DFT results

scandium silver oxide ScAgO$_2$ (No. 194)
functional: DFT-LDA
calculated band gap: 2.32 eV
experiment: ScAgO2 (R-3m): optical gap 3.8 eV (powder, diffuse reflectance)

ordered AlP$_{0.75}$As$_{0.25}$ (No. 160)
functional: DFT (PBEsol)
remark: without LO-TO splitting
maximum zone-center phonon frequency (no LO-TO splitting): 454 cm⁻¹

LuAl$_3$ intermetallic (No. 221), in the ScAl$_3$ lattice
functional: r2SCAN meta-GGA
average DOS within approximately ±0.2 eV of the Fermi level: 0.270 states/eV per atom
mean Fermi speed: 8.830 10⁵ m/s

zinc-blende AlP (F-43m), -1% uniaxial strain along [111]
functional: r2SCAN meta-GGA
average volume per atom: 20.4 Å^3/atom

face-centered cubic aluminum
functional: r2SCAN meta-GGA
bulk resistivity at room temperature: 2.1 μΩ cm
experiment: resistivity 2.6 μΩ cm (293 K)

half-Heusler ScAuSn (No. 216), under 1.5 GPa
functional: HSEsol
calculated minimum direct energy gap: 1.842 eV

ordered Mg$_{0.5}$Zn$_{0.5}$O (No. 141)
functional: rigid-ion Morse (force field)
average volume per atom: 9.3 Å^3/atom

ordered Ti$_{0.5}$Hf$_{0.5}$C (No. 123)
functional: DFT (PBEsol)
incompressibility: 252 GPa

D022 niobium trialuminide (No. 139)
functional: PET-OMat-S (machine-learned potential)
average volume per atom: 16.0 Å^3/atom

zinc blende aluminum antimonide
functional: DFT (PBEsol)
remark: without LO-TO splitting
maximum zone-center phonon frequency (no LO-TO splitting): 312 cm⁻¹
experiment: highest zone-centre phonon 319 cm⁻¹ (infrared reststrahlen reflectivity)

rock salt sodium bromide, under 1.5 GPa
functional: PBEsol+D3(BJ)
average volume per atom: 23.3 Å^3/atom
experiment: NaBr (Fm-3m) at ambient pressure: volume 26.64 Å³/atom (diffraction)

AgCuAl intermetallic (No. 156)
functional: DFT (PBEsol)
average DOS within approximately ±0.2 eV of the Fermi level: 0.314 states/eV per atom
mean Fermi speed: 8.965 10⁵ m/s
shear modulus (VRH average): 39.29 GPa
modulus of elasticity (Hill average): 106.3 GPa
c$_{11}$: 175.2 GPa
c$_{12}$: 98.98 GPa

zinc blende indium phosphide, uniaxially strained by -3% along [001]
functional: DFT (PBEsol)
volumetric mass density: 4.819 g/cm3
average nearest-neighbor distance: 2.537 angstrom
shortest In–neighbor distance in the first coordination shell: 2.537 angstrom
first-shell In bond distance (max.): 2.537 angstrom
mean ε$_{trans}$: 1.106 %
experiment: unstrained InP (F-43m): density 4.787 g/cm³ (300 K)

KH (Fm-3m)
functional: DFT-LDA
calculated minimum direct energy gap: 3.059 eV

A-type lanthanum oxide
functional: DFT (PBEsol)
shear modulus (VRH average): 43.85 GPa
modulus of elasticity (Hill average): 117.7 GPa
c$_{11}$: 216.2 GPa
c$_{12}$: 130.8 GPa
c$_{13}$: 86.55 GPa

HfTaN2 (P-6m2), on the lattice of HfMoN2
functional: DFT (PBEsol)
basal-plane ρλ: 18.85 10⁻¹⁶ Ω m²
ρ × λ parallel to the c axis: 8.284 10⁻¹⁶ Ω m²

antifluorite lithium telluride (No. 225)
functional: DFT-LDA
average volume per atom: 21.6 Å^3/atom
experiment: volume 22.93 Å³/atom (diffraction)

rock salt barium sulfide, under 0.5 GPa
functional: DFT (PBEsol)
incompressibility: 49 GPa
experiment: BaS (Fm-3m) at ambient pressure: bulk modulus 55.6 GPa

strontium tin telluride Sr$_3$SnTe$_4$ (No. 221)
functional: DFT-LDA
average volume per atom: 33.9 Å^3/atom

WNbCSi (No. 25)
functional: DFT (PBEsol)
lowest Γ-point phonon frequency excluding acoustic modes (imaginary reported as negative): 105.2 cm⁻¹

K2Te (Fm-3m)
functional: PET-MAD-S 1.6 (machine-learned potential)
average volume per atom: 45.2 Å^3/atom
experiment: volume 45.15 Å³/atom (diffraction)

α-diplatinum silicide
functional: DFT (PBEsol)
average DOS within approximately ±0.2 eV of the Fermi level: 0.249 states/eV per atom
mean Fermi speed: 10.55 10⁵ m/s
isotropically averaged Drude plasma energy: 7.220 eV
intraband plasma energy for polarisation parallel to the basal plane: 6.023 eV
intraband plasma energy for polarisation parallel to the c axis: 9.154 eV
direction-averaged resistivity scaling figure of merit (ρ$_{0λ}$): 10.92 10⁻¹⁶ Ω m²

MoCoCu2 (P4mm)
functional: DFT (PBEsol)
volumetric mass density: 9.724 g/cm3
average nearest-neighbor distance: 2.485 angstrom
a-axis length: 2.647 angstrom
lattice parameter c: 6.872 angstrom
average distance from the Mo site to its 14 nearest neighbors: 2.736 angstrom

ZrSiC$_2$ (No. 156), (0001) plane strained biaxially by -1.5%
functional: r2SCAN meta-GGA
ε$_⊥$ (normal to the (0001) plane): 1.428 %